First-principles data

According to PBE, Fe7Co in Cmmm has a density of states within about 0.2 eV of the Fermi level of 0.899 states/eV per atom, a spin polarisation near the Fermi level of 21.15 % and a largest spin moment on one atom of 2.481 μB.
At the PET-MAD-S 1.6 (machine-learned potential) level, α-SnS in Pnma (remark: doubtful: it includes the strain energy of another functional's geometry) shows an energy of formation of -0.51 eV/atom. Experiment gives it a formation enthalpy of -100 kJ/mol (298 K).
At the vdW-DF-cx level, Si3C in P21/m (remark: doubtful: it includes the strain energy of another functional's geometry) shows an energy of formation of 0.63 eV/atom.
At the GFN1-xTB (tight binding) level, Ga5P2As3 in R3m shows a volume of 23.4 Å³/atom.
According to PBE, SnAu in P3m1 has an energy of formation of -0.02 eV/atom. When SnAu (P63/mmc) is measured, the formation enthalpy is -30.5 kJ/mol (at 273 K, by metal solution calorimetry).
According to PBEsol, AlNiIrCo in Pmmm (remark: without LO-TO splitting) has a top optical phonon of 343 cm-1.
At the PBE+D3 level, a 2D slab of Bi2Te3 (in-plane strain: +2%, biaxial) shows an electron affinity of 4.75 eV.
According to PBEsol, CoAgSi2 in Pmc21 has an energy of formation of -0.18 eV/atom.
According to PBE+D3(BJ), WSeS in P-6m2 has a calculated band gap of 0.57 eV. Experimentally, WSeS (P3m1) has an optical gap of 1.89 eV (film, 1 layer, 4 K, reflectance contrast and photoluminescence).
According to PBE, TiSrO3 in R3m (remark: doubtful: it includes the strain energy of another functional's geometry) has an energy of formation of -3.13 eV/atom. When TiSrO3 (Pm-3m) is measured, the formation enthalpy is -1680.7 kJ/mol (298 K).
According to PBE, GeTi3O8 in C2 has a calculated band gap of 3.58 eV.
According to LDA, GaInPAs in P-4m2 (under biaxial strain of +1.5% in the (001) plane) (remark: doubtful: the gap is so narrow that the bands may be inverted) has a mean electron mass of 0.02 m_e.
According to optB88-vdW, AgLiCl2 in R3m has an energy of formation of -1.33 eV/atom.
At the r2SCAN+D3(BJ) level, AlB7P8 in Pmm2 (at 4 GPa) shows a volume of 15.3 Å³/atom.
According to HSE06@PBE, TlCsF3 in Fm-3m has a calculated smallest direct gap of 3.326 eV.
According to PBE, RbCs in P4/mmm (under biaxial strain of +3% in the (100) plane) has a density of states within about 0.2 eV of the Fermi level of 0.999 states/eV per atom, a mean Fermi velocity of 4.656 10⁵ m/s, an energy relative to the unstrained cell of 3.169 meV/atom and a mean in-plane stress, positive in tension of 0.146 GPa.